Formula, Space group, System, Method, Remark, Result, measured
MoAlB4, P6/mmm, -1.6% uniaxial strain parallel to [1-100], r2SCAN meta-GGA, without LO-TO splitting, highest phonon wavenumber at q = 0 (without LO–TO splitting) 944 cm⁻¹, -
AgAlTe2, I-42d, -, revM06, -, volume per atom 30.8 A^3/atom, volume = 29.31 Å³/atom (diffraction)
InGaAlVAs4, Pm, +1.6% uniaxial strain along [100], r2SCAN meta-GGA, -, volume per atom 24.5 A^3/atom, -
titanium dioxide, C2/m, -, SevenNet-l3i5 (machine-learned potential), -, E_form -3.01 eV/atom, TiO2 (phase not stated): formation enthalpy = -944.7 kJ/mol (298 K)
CsAcSeTe, R3m, -, PET-OMat-S (machine-learned potential), -, compression modulus 24 GPa, -
W3VN4, P3m1, -, AM05, -, "near-Fermi-level density of states (DOS, window half-width ≈ 0.2 eV) 0.743 states/eV per atom; highest spin magnetic moment among all atomic sites 0.001 μ_B", -
YSc5C4, C2/m, -, r2SCAN meta-GGA, -, computed VBM–CBM gap 0.00 eV, -
MgCd2BeSSe3, Pm, -, B3PW91, -, volume per atom 24.4 A^3/atom, -
VTiCN, R3m, at 7.5 GPa, GFN1-xTB (tight binding), without LO-TO splitting, highest phonon wavenumber at q = 0 (without LO–TO splitting) 592 cm⁻¹, -
Rb2Na2HfS4, C222, -, PET-OMat-S (machine-learned potential), -, E_form -1.33 eV/atom, -
Sc2AgGa3, Pmm2, at a pressure of 8 GPa, PET-OMat-S (machine-learned potential), -, min. optical phonon freq. at Γ (imag. as negative) 75.51 cm⁻¹, -
Zr2Sn, I4/mmm, -, HSE06 hybrid DFT, -, "near-Fermi-level density of states (DOS, window half-width ≈ 0.2 eV) 0.385 states/eV per atom; avg. Fermi velocity v_F 3.353 10⁵ m/s", -
NaLi2VS2Se2, Cmm2, -, PET-MAD-S 1.6 (machine-learned potential), -, E_form -1.19 eV/atom, -
La2PdIrAl4, Amm2, -, optB88-vdW, -, "near-Fermi-level density of states (DOS, window half-width ≈ 0.2 eV) 0.756 states/eV per atom", -
Cd6Te5Se, Cm, +0.75% biaxial strain in the (010) plane, r2SCAN meta-GGA, -, min. optical phonon freq. at Γ (imag. as negative) 26.91 cm⁻¹, -
Ga3AlAs2Sb2, R3m, +1% uniaxial strain along [1-100], DFT (PBEsol), -, mean ε_trans -0.285 %, -
PbBi2HfO6, R3, -, DFT (PBEsol), -, C13 60.55 GPa; C33 72.66 GPa; C44 24.43 GPa; Poisson's ratio from the Hill-averaged bulk and shear moduli 0.426; aggregate compressional wave velocity V_P 3.254 km/s; polycrystalline transverse sound velocity 1.165 km/s, -
Ag2Ga2GeO6, C2/m, at a pressure of 9 GPa, AM05, -, computed VBM–CBM gap 1.18 eV, -
FrRb3I4, Cmmm, -, r2SCAN meta-GGA, without LO-TO splitting, highest phonon wavenumber at q = 0 (without LO–TO splitting) 81 cm⁻¹, -
tellurium trioxide, Pnna, -, PET-OMAD-S+D3(BJ) (machine-learned potential), -, volume per atom 13.5 A^3/atom, TeO3 (R-3c): volume = 11.35 Å³/atom (diffraction)
Ag2ZnPbSe4, I-4, constrained to the Ag2ZnPbS4 lattice, DFT (PBEsol), -, min. optical phonon freq. at Γ (imag. as negative) -42.85 cm⁻¹, -
SrAg2Se2, P-3m1, -, rSCAN, doubtful: it includes the strain energy of another functional's geometry, E_form -1.01 eV/atom, -
ScVO3, R3c, -, PBEsol+U, -, net spin moment 0.40 Bohr magnetons per atom, -
LaMn2AlGaB, P4mm, -, DFT (PBEsol), -, polycrystalline transverse sound velocity 3.747 km/s; Debye temperature derived from elastic moduli 496.6 K, -
LaPtO4, P-1, constrained to the LaNiO4 lattice, DFT (PBEsol), without LO-TO splitting, highest phonon wavenumber at q = 0 (without LO–TO splitting) 809 cm⁻¹, -
Hg2Zn3S4Se, Imm2, -, r²SCAN+rVV10, -, electron effective mass m* 0.11 m0, -
SnSe2, R-3m, -, rVV10, -, "near-Fermi-level density of states (DOS, window half-width ≈ 0.4 eV) 0.389 states/eV per atom", -
Ca3AsFBr2, P4/mmm, -, DFT (PBEsol), without LO-TO splitting, highest phonon wavenumber at q = 0 (without LO–TO splitting) 267 cm⁻¹, -
ilmenite-type MnNiO3, R-3, -2% biaxial strain in the (0001) plane, HSE06 hybrid DFT, -, lattice parameter along the a axis 4.786 angstrom; cell length c 13.85 angstrom; density ρ 5.863 g/cm^3; average nearest-neighbor distance 1.877 angstrom; shortest bond length from Mn to its first coordination sphere 1.852 angstrom; maximum first-shell Mn–neighbour separation r_max 1.895 angstrom, "unstrained MnNiO3 (ilmenite, R-3): a = 4.905 Å (298 K)"
Sr5MgS6, C2/m, -, HSE06 hybrid DFT, -, computed VBM–CBM gap 3.53 eV, -
MgNbZn2, Fm-3m, -, HSE12, -, "near-Fermi-level density of states (DOS, window half-width ≈ 0.2 eV) 0.614 states/eV per atom; avg. Fermi velocity v_F 4.498 10⁵ m/s; C11 79.73 GPa; C12 113.8 GPa; C44 54.12 GPa", -
VCuAl2, P4/mmm, -, DFT (PBEsol), -, "near-Fermi-level density of states (DOS, window half-width ≈ 0.2 eV) 0.409 states/eV per atom; avg. Fermi velocity v_F 3.765 10⁵ m/s; G_VRH 90.30 GPa; E_Hill 224.2 GPa; C11 245.3 GPa; C12 89.84 GPa", -